Simulation summary

Formula & Symmetry & Case & Theory & Remark & Computed band gap [eV] & measured \\
\hline
Cr$_2$Co & Fd$\bar{3}$m & fixed Cr$_2$Ru cell & PBEsol+SOC & - & 0.00 & - \\
Ni2CuIn & P4/mmm & - & HSE & - & 0.00 & - \\
LiAg$_2$PCl$_6$ & R3 & -3% biaxial strain in (0001), no Poisson relaxation & r2SCAN+D3(BJ) & - & 3.30 & - \\
CCl$_3$F$_3$Ge & C2/m & - & HSE06+D3 & - & 6.45 & - \\
SnPb$_2$TeO$_4$Br$_2$ & Amm2 & (100) plane strained biaxially by +1.2% & HSE & - & 2.30 & - \\
La2Pt3ZnSb4 & P-4m2 & - & WC & - & 0.00 & - \\
MgPdGa & P2$_1$/c & - & HSE & - & 0.00 & - \\
BaMg2Au2 & I4/mmm & +0.75% uniaxial strain along [001] & r²SCAN & - & 0.00 & - \\
YbMn$_2$Ga$_2$ & I4/mmm & - & PBEsol+SOC & not the ground state; 4f levels left out & 0.00 & - \\
NbF5 & P4/n & at 6 GPa & HSE06+D3 & - & 7.02 & - \\
CsCuIrCl$_6$ & P312 & - & LDA & - & 0.00 & - \\
BaSbO$_3$ & C2/m & +2.25% uniaxial deformation along [001] & mTASK & - & 1.27 & unstrained BaSbO3 (breathing-distorted cubic perovskite, Fm-3m): smallest direct gap 2.54 eV (powder, 300 K, diffuse reflectance spectroscopy) \\
Na$_2$LiSbS$_4$ & I$\bar{4}$ & I$\bar{4}$ configuration, 33% heteroatomic pairs & HSE & - & 0.00 & - \\
GeSnSTe & P4/mmm & at p = 6 GPa & SCAN & - & 0.00 & - \\
BiSBr & Pnma & fixed BiSI cell & LDA & - & 1.74 & unstrained BiSBr (SbSI type, Pnma): band gap 1.88 eV \\
Ti$_4$InN$_2$S & P$\bar{6}$m2 & (11$\bar{2}$0) plane strained biaxially by -1.2% & HSEsol & - & 0.00 & - \\
Zr2SnSSe5 & Cm & +1.6% biaxial strain in the (001) plane, other dimensions held & HSE06+D3(BJ) & - & 0.51 & - \\
Pb$_6$CdSTe$_6$ & R3m & (0001) plane strained biaxially by +1% & LDA & - & 0.61 & - \\
Pb$_2$ZrSnO$_6$ & Pmm2 & - & DD-RSH-CAM & doubtful: the k-points may have missed a band edge, or a crossing of bands & 4.61 & - \\
LiCo$_2$IO$_6$ & R3 & - & N12-SX & doubtful: the k-points may have missed a band edge, or a crossing of bands & 2.44 & - \\
Ba$_2$FeF$_6$ & I4/mmm & ferromagnetic configuration & r²SCAN & - & 0.99 & - \\
C$_4$H$_6$O$_4$ & P2$_1$/c & - & vdW-DF2 & - & 3.26 & - \\
MgPb$_3$Se$_2$Te$_2$ & R3m & - & MS2 & - & 0.61 & - \\
BaSi$_2$ & P4$_3$32 & at p = 3 GPa & HSE03 & - & 0.23 & BaSi2 (orthorhombic BaSi2 type, Pnma) at ambient pressure: band gap 1.3 eV (300 K, indirect) \\
Ba$_4$CuAuAs$_2$ & P4/mmm & - & r²SCAN & - & 0.58 & - \\
C$_{30}$H$_{12}$S$_4$ & P$\bar{1}$ & - & SCC-DFTB+LJ (tight binding) & - & 0.62 & - \\
HgInTeI & P3m1 & -0.8% biaxial strain in the (0001) plane & MGGAC & - & 1.93 & - \\
MgMnIr2 & R-3m & - & HSE & - & 0.00 & - \\
PF$_3$ & P6$_3$ & at p = 3 GPa & DD-r2SCANH & - & 10.25 & - \\
ScPb$_2$TaO$_6$ & P4/mmm & at p = 16 GPa & r²SCAN & - & 2.25 & - \\
Lu$_2$SSe$_2$ & C2/m & Immm-type ordering & WC & - & 0.87 & - \\
C$_5$FeO$_5$ & C2/c & at p = 2 GPa & TASK & - & 4.35 & - \\